Calculated properties

Formula & Space group & Case & Theory & Bulk modulus [GPa] & experiment \\
\hline
GaAs & - & - & GGA-PBEsol & 69 & bulk modulus 77 GPa (zincblende) \\
Ag & Fm-3m & - & RPBE & 71 & bulk modulus 104 GPa (single crystal, 300 K, ultrasonic pulse-echo) \\
TiO2 & Pbcn & on the lattice of GeO2 & rigid-ion Morse (force field) & 356 & unstrained TiO2 (Pbcn): bulk modulus 258 GPa (powder) \\
tetragonal Ba3SnHf2O9 & P4/mmm, tetragonal & - & GGA-PBEsol & 164 & - \\
tetragonal Ni5Pd3 & I4/mmm, tetragonal & - & MACE-MPA-0 (machine-learned potential) & 186 & - \\
InGa2As3 & Imm2 & at 1 GPa & PET-MAD-S 1.6 (machine-learned potential) & 64 & - \\
tetragonal Ni3Pt2Mn & P4/mmm, tetragonal & - & PET-OMat-S (machine-learned potential) & 185 & - \\
hcp Sn & P63/mmc, hexagonal & - & SevenNet-0 (machine-learned potential) & 48 & Sn (β, I41/amd): bulk modulus 55.081 GPa (isothermal) \\